Calculated properties

In experiments on unstrained Ta3N5 (Cmcm), the volume is 12.82 Å³/atom (diffraction). PBEsol predicts that orthorhombic Ta3N5 (-3% uniaxial strain along [100]) has a volume of 12.6 Å³ per atom.

HSE06 predicts that MgAl2GeO6 (R-3) has a volume of 9.9 Å³ per atom.

PET-OMat-S (machine-learned potential) gives Nb3WS6 (R3) a volume of 18.0 Å³ per atom.

PET-OMat-S (machine-learned potential) gives Zr2N2Te (Immm) (+2% biaxial strain in the (001) plane) a volume of 20.3 Å³ per atom.

PBEsol predicts that MgPb2Sn2Se5 (R3m) has a volume of 26.0 Å³ per atom.

Experimentally, Se (R-3) at ambient pressure has a volume of 27.51 Å³/atom (diffraction). rev-vdW-DF2 predicts that cyclohexaselenium (Se) (at 4.5 GPa) has a volume of 22.3 Å³ per atom.

rVV10 gives C7H8Se (P2_1) (at 0.5 GPa) a volume of 10.1 Å³ per atom.

HSE06+D3 gives ordered Mo0.5W0.5S1.75Te0.25 (P3m1) (+1.6% uniaxial strain along [11-20]) a volume of 18.8 Å³ per atom.